r²SCAN predicts that strontium orthotellurate (P21/c, no. 14) has a V/N of 14.9 Å³ per atom. Measurements on Sr3TeO6 (P-1) find a volume of 14.36 Å³/atom (296 K, diffraction).

r²SCAN gives the (10-11) surface of K4MnBr6 (R-3c) an E_surf of 0.21 J/m^2.

r²SCAN gives β-NaSn a ρ of 3.96 g/cm³, an energy above the lowest-energy combination of other phases of 8 meV/atom and an E_coh per atom of 2.43 eV atom⁻¹.

Boltzmann equation in r2SCAN, with Hg's mass set to 112.4 predicts that Cu2HgGeSeS3 (Cm, no. 8) (temperature: 300, mass of: Hg, mass: 112.4) has a wave-like tunneling fraction of the lattice thermal conductivity at 300 K from the Boltzmann transport equation in r2SCAN with the mass of one element altered of 5.53 %, a Γ_4ph/Γ_total of heat-carrying phonons at 300 K (r2SCAN, BTE, mass of one element changed) of 24.1 %, a phonon mean free path at 50% cumulative lattice thermal conductivity at 300 K (BTE, r2SCAN, one element's mass changed) of 71.5 nm, a lattice thermal conductivity along the a axis at 300 K from the Boltzmann transport equation in r2SCAN with the atomic mass of one element changed of 2.46 W m⁻¹ K⁻¹, a b-direction κph at 300 K from the Peierls–Boltzmann equation at the r²SCAN level, with one element assigned a different atomic mass of 2.28 W m⁻¹ K⁻¹ and a phonon thermal conductivity in the c direction at 300 K from the BTE with r2SCAN force constants and one element assigned a different mass of 1.76 W m⁻¹ K⁻¹.